r²SCAN gives Ru2V (Immm) (biaxial ε_∥ = +1.6%, (100) plane) a volume per atom of 13.7 Å³ per atom.
rVV10 predicts that Rh3Cr (Pm-3m) has a volume per atom of 13.9 Å³ per atom.
HISS gives LiSrAs (P63/mmc) a volume per atom of 23.6 Å³ per atom. In experiments on LiSrAs (Pnma), the volume is 23.13 Å³/atom (295 K, diffraction).
PBEsol predicts that LiBaAs (P-6m2) has a volume per atom of 26.3 Å³ per atom.
BEEF-vdW predicts that TiWN (Imma) has a volume per atom of 12.2 Å³ per atom.
LDA predicts that ZnInTlSiTe4 (I222) (uniaxial strain ∥ [100]: +1.5%) has a volume per atom of 27.4 Å³ per atom.
PBEsol predicts that InNbTi2 (Cmmm) has a volume per atom of 17.8 Å³ per atom.
PET-OMAD-S (machine-learned potential) gives AuGeAs2 (C2/m) a volume per atom of 19.6 Å³ per atom.
HSE06 gives PdLaSi (P-6m2) (uniaxial strain ∥ [1-100]: -2.4%) a volume per atom of 22.3 Å³ per atom.
PBEsol predicts that SrCa3S4 (P4/mmm) (-0.75% uniaxial strain along [110]) has a volume per atom of 23.4 Å³ per atom.
PBEsol predicts that AgAuSrBa (F-43m) has a volume per atom of 29.2 Å³ per atom.
WC gives Zn3HgTeS3 (Cm) a volume per atom of 22.6 Å³ per atom.